First-principles data

With optB88-vdW, we obtain for the (100) surface plane of Mg2SrZn2 (space group I4/mmm) (13.3 Å thick film) (remark: doubtful: it includes the strain energy of another functional's geometry) a surface energy of 0.81 J/m2.
With HSE03, we obtain for Ge7Ti10 (space group P-31m) a density of states within about 0.4 eV of the Fermi level of 0.559 states/eV per atom.
Calculations on a Mn-for-Ni substitution (Mn_Ni) (14-fold site) in Al4Ni5Sc (space group P4/mmm) (1 out of 20) with r²SCAN yield a density of states within about 0.4 eV of the Fermi level of 0.463 states/eV per atom.
With HSE, we obtain for KO2Sc (space group P6_3/mmc) a lattice constant a of 3.212 Å, a lattice constant c of 12.22 Å, a density of 3.529 g/cm³, a mean distance to the nearest neighbour of 2.287 Å and a shortest distance between two atoms of 2.147 Å. Experiment gives KO2Sc (α-NaFeO2 type, R-3m) a density of 3.46 g/cm³ (powder).
Calculations on ordered Si2.5Ge0.5C2 (space group Imm2) with MS2 (remark: doubtful: it includes the strain energy of another functional's geometry) yield an energy of mixing from Ge3C2 and Si3C2 in the Imm2 structure of -53.03 meV/atom.
Calculations on Na substituting for Al in chalcopyrite AgAlS2 (space group I-42d) (25% Na) with r²SCAN yield a lattice constant c of 11.03 Å, a mean distance from the doped site to its 4 nearest neighbours of 2.653 Å and a change in volume per atom of 4.569 %.
Calculations on the (10-10) surface plane of AgAl3Ta2 (space group P6_3/mmc) (4.5 Å thick film) with GGA-PBEsol yield a surface energy of 2.21 J/m2.
Calculations on As substituting for S in Ag2CuSbS4 (space group I-42m) (1 in 16) with optPBE-vdW (remark: doubtful: it includes the strain energy of another functional's geometry) yield a substitution energy of 1.08 eV.
With GGA-PBEsol, we obtain for In3La2Se6Y (space group C2/m) a volume of 29.2 Å³/atom.
With GGA-PBEsol, we obtain for the (101) surface of Ta2W3 (space group P4/mmm) (12.5 Å film) a surface energy of 3.91 J/m2.
Calculations on PbZrO3 (space group R3c) with MACE-MPA-0 (machine-learned potential) yield a bulk modulus of 78 GPa. When PbZrO3 (orthorhombic (I), Pbam) is measured, the bulk modulus is 154 GPa (Birch-Murnaghan fit with K' fixed at 4, high-pressure X-ray diffraction).
Calculations on rhombohedral Sb2Te3 (space group R-3m) with HSE06+D3 yield a calculated widest gap near the Fermi level of 0.563 eV and a calculated gap between filled and empty levels of 0.563 eV. When Sb2Te3 (R-3m) is measured, the band gap is 0.2 eV (layered quintuple-layer structure, scanning tunneling spectroscopy).
With HISS+SOC, we obtain for the (110) surface of SrAgBi (space group F-43m) (10.0 Å film) a calculated smallest direct gap of 0.618 eV.
With HSE, we obtain for Al3GaS6 (space group Cm) (remark: doubtful: it includes the strain energy of another functional's geometry) an energy of mixing from Ga2S3 and Al2S3 in the I41md structure of 1.187 meV/atom.
With GGA-PBEsol, we obtain for the (11-20) surface plane of HfIr2Sc2 (space group P-3m1) (6.7 Å thick film) a surface energy of 1.82 J/m2.
With mBEEF, we obtain for an Ag-for-Nb substitution (Ag_Nb) in N5Nb4 (space group I4/m) (1 out of 16) a density of states within about 0.4 eV of the Fermi level of 0.175 states/eV per atom.
Calculations on neutral interstitial O (O_i) in As2Ta (space group C2/m) (36-atom supercell) with r²SCAN yield a largest shift of a host atom of 0.521 Å.
With SevenNet-0 (machine-learned potential), we obtain for FZr (space group P4_2/mmc) a volume of 17.6 Å³/atom.
With r²SCAN, we obtain for Pt substituting for Mg in akimotoite (MgSiO3) (space group R-3) (1 in 8) a substitution energy of 8.22 eV.
Calculations on the (001) surface plane of Ag3Au2 (space group Immm) (21.5 Å thick film) with r²SCAN yield a surface energy of 1.02 J/m2.
With PBEsol+DMFT, we obtain for Fe2Si (space group P4/mmm) a calculated band gap of 0.00 eV.
With r²SCAN, we obtain for Ti2Ni2CuAl5 (space group P4/mbm) a formation energy of -0.46 eV/atom.
With GW (G₀W₀@r²SCAN), we obtain for a Te-for-Cl substitution (Te_Cl) in BiCdClS2 (space group C2/m) (1 out of 6) a calculated gap between filled and empty levels of 0.880 eV.
Calculations on a neutral Rb-on-K antisite in RbK2Bi (space group Fm-3m) (32-atom cell) with evGW0@r²SCAN yield a calculated widest gap near the Fermi level of 0.909 eV and a calculated gap between filled and empty levels of 0.909 eV.